First-principles data

## TiRu₃ (Pm3̄m, #221)
HISS results
volume: 13.6 Å³/atom

## TaHfW₄ (C2/m, #12)
DFT-PBEsol results
volume: 16.7 Å³/atom

## GaBSb₂ (R3m, #160)
PET-OMat-S (machine-learned potential) results
volume: 23.9 Å³/atom

## Hf₄ZrSe₈Te₂ (P3m1, #156), at 8 GPa
rev-vdW-DF2 results
volume: 22.2 Å³/atom

## DyCuNiGe₂ (I4̄m2, #119), -3% uniaxial strain along [100]
DFT-PBEsol results
volume: 15.8 Å³/atom

## AgFeSnSe4 (Imma)
DFT-r2SCAN results
volume: 22.9 Å³/atom

## Ca₃CoC₄ (C2/m, #12)
DFT-r2SCAN results
volume: 15.3 Å³/atom

## LaInS₂ (R3̄m, #166), at 0.5 GPa
DFT-r2SCAN results
volume: 28.7 Å³/atom

## CdZn2SeTe2 (P3m1), -0.75% uniaxial strain along [11-20]
DFT-r2SCAN results
volume: 28.6 Å³/atom

## C₁₃H₁₀N₄O₅ (C2, #5), -1.5% biaxial strain in the (010) plane
r2SCAN+D3(BJ) results
volume: 9.4 Å³/atom
observed: unstrained C13H10N4O5 (C2): volume = 9.89 Å³/atom (120 K, diffraction)

## Sn₂SbTe₂Se (Pm, #6)
optB88-vdW results
volume: 34.3 Å³/atom

## Ti₃ZrBi₂P₂ (P3̄m1, #164), P3m1 order with 4% unlike pairs
DFT-r2SCAN results
volume: 19.6 Å³/atom